DFT results

| Crystal | Space group | System | Method | Remark | Result | experimental value |
|---|---|---|---|---|---|---|
| Ir2ZnSi2 | P-3m1 | biaxially strained by +0.5% in the (0001) plane | optB88-vdW | - | electronic DOS in a window of about ±0.2 eV centered on the Fermi energy 0.316 states/eV per atom | - |
| AlB2-type HfB2 | P6/mmm | +0.8% uniaxial strain along [0001] | optB88-vdW | - | atomic volume 10.0 A^3/atom | unstrained HfB2 (P6/mmm): volume = 9.90 Å³/atom (diffraction) |
| MnSe2O6 | P2_1/c | - | PBE+U | - | unit cell dimension a 5.159 Å; cell parameter along the b axis 6.918 Å; length of lattice vector c 9.004 Å; cell angle beta (conventional cell) 124.3 deg | a = 5.061, b = 6.66 Å (single crystal, single-crystal X-ray diffraction, on the paper's own axes) |
| lithium gallium oxide | P3m1 | - | PBE | doubtful | static dielectric constant κ 10.0 | LiGaO2 (Pna21): static permittivity = 8.5 (for longitudinal-wave transducer element) |
| PdPtSbNa | P3m1 | - | PBE | - | electronic DOS in a window of about ±0.2 eV centered on the Fermi energy 0.539 states/eV per atom; mean Fermi velocity ⟨vF⟩ 5.012 10⁵ m/s | - |
| ReSbBr | P-6m2 | - | rVV10 | - | atomic volume 23.3 A^3/atom | - |
| Au2In6Sn | P-3m1 | P-3m1 chemical order, 17% hetero-pairs | PBEsol | - | atomic volume 25.3 A^3/atom | - |
| Sb2SeTe2 | R3m | - | LDA | - | computed Eg (direct) 0.199 eV | Sb2SeTe2 (alloy, R-3m): band gap = 0.38 eV (4.2 K, infrared transmission) |
| SrAl2TiO6 | R32 | - | rigid-ion Morse (force field) | - | atomic volume 10.6 A^3/atom | - |
| ZrPCl | P-4m2 | - | vdW-DF-cx | - | formation energy -1.03 eV atom⁻¹ | - |
| Ir2Pd2Si3Ge | Pm | - | MS2 | - | electronic DOS in a window of about ±0.2 eV centered on the Fermi energy 0.174 states/eV per atom | - |
| CrAl5 | P6_322 | biaxially strained by +0.75% in the (0001) plane | PBE | - | εzz (z normal to the (0001) plane) -0.326 % | - |